LiOH (space group P4/nmm), sheet, 1 layer | PBE+D3(BJ) | cleavage energy 0.43 J/m²
thortveitite (Sc2Si2O7), (110) surface, 10.2 Å film | PBE (remark: doubtful: it includes the strain energy of another functional's geometry) | surface energy 0.79 J/m²
P2 Si1 (space group Pbam) | rev-vdW-DF2 | calculated band gap 0.64 eV; vs experiment: optical gap 1.89 eV (300 K, optical absorption)
S4 Sn1 Ti1 (space group P2/m), hafnium on the titanium site (Hf_Ti), 1 in 4 | PBE+D3(BJ) | density of states within about 0.4 eV of the Fermi level 0.164 states/eV per atom
rutile VO2, (100) surface, 9.2 Å film | PBE | work function 5.79 eV; vs experiment: VO2 (P21/c): work function 4.81 eV
SnBi (space group Cmce), (001) surface, 13.0 Å film | r2SCAN | work function 4.10 eV
ordered Cd0.5Hg0.5S (space group P3m1), chlorine on the sulfur site (Cl_S) (next to 1 Cd and 3 Hg), 1 in 18 | PBEsol | calculated widest gap near the Fermi level 0.211 eV | calculated gap between filled and empty levels 0.000 eV
Ge1 Ir1 Pt1 Si1 (space group Pmn21), (010) surface, 11.0 Å film | optB86b-vdW | density of states within about 0.2 eV of the Fermi level 0.556 states/eV per atom
Al1 In1 O6 Sc1 Y1 (space group R3), silicon on the aluminum site (Si_Al), 1 in 4 | r2SCAN | lattice constant a 5.359 Å | lattice constant c 13.65 Å | mean distance from the doped site to its 6 nearest neighbours 1.826 Å | change in volume per atom -1.008 %
cubic ZrC, (001) surface, 18.7 Å film | PBEsol | calculated band gap 0.00 eV
InGaAlAs3 (space group P63mc), (10-10) surface, 7.1 Å film | PBEsol | electron affinity 4.04 eV
Al2 In2 O1 S5 (space group C2) | r2SCAN+D3(BJ) | formation energy -1.21 eV per atom
Ga6 S1 Se2 Te3, two-dimensional structure | PBEsol | mean in-plane Young's modulus of the sheet 64.52 N/m
Ag1 Al1 (space group R-3m), (11-20) surface, 7.3 Å film | WC (remark: doubtful: it includes the strain energy of another functional's geometry) | surface energy 1.09 J/m²
Ti3CrN4 (space group P4/mmm), P substituting for N (next to 1 Cr and 5 Ti), 1 in 16 | PBEsol | density of states within about 0.4 eV of the Fermi level 0.448 states/eV per atom | spin polarisation near the Fermi level 1.52 % | net spin moment of the cell 0.505 μB | largest spin moment on one atom 2.245 μB
nickeline (NiAs) (space group P63/mmc) | LDA | density of states within about 0.2 eV of the Fermi level 0.600 states/eV per atom | mean Fermi velocity 5.303 10⁵ m/s
Ge1 Sb1 Sc1 Te4 (space group R3m), neutral scandium on the antimony site (Sc_Sb), 28-atom cell | r2SCAN (remark: doubtful) | density of states within about 0.4 eV of the Fermi level 0.150 states/eV per atom
zinc-blende AlAs (space group F-43m), (110) surface, 14.1 Å film | MS2 | calculated smallest direct gap 1.587 eV; vs experiment: bulk AlAs (zincblende, F-43m): smallest direct gap 3.14 eV (300 K, transmission)
B1 S3 Tl1 (space group P21/c) | r2SCAN | volume 22.0 Å³ per atom; vs experiment: volume 21.44 Å³/atom (diffraction)
Mo1 S2 Se2 Ti1 (space group P3m1), neutral missing selenium atom (V_Se) (next to 3 Mo), 24-atom cell, from the pure elements | PET-MAD-S 1.6 (machine-learned potential) (remark: doubtful: it includes the strain energy of another functional's geometry) | formation energy 2.84 eV
Mg1 O6 Zn5 (space group R3), neutral missing oxygen atom (V_O) (site 4 of 4), 24-atom cell, from the pure elements | SevenNet-l3i5 (machine-learned potential) | formation energy 4.53 eV
As1 Sc1 Se1 Te2, two-dimensional structure | HSEsol (remark: doubtful) | electron affinity 5.37 eV
AgSiF6 (space group P-1), sheet, 2 layers | vdW-DF-cx | work function 8.82 eV
ordered W0.5Mo0.5S2 (space group P-6m2), neutral molybdenum on the tungsten site (Mo_W), 24-atom cell | PBE0@PBE | calculated widest gap near the Fermi level 1.989 eV | calculated gap between filled and empty levels 1.989 eV; vs experiment: undoped W0.5Mo0.5S2 (alloy, P63/mmc): band gap 1.4 eV (photoluminescence at ambient conditions)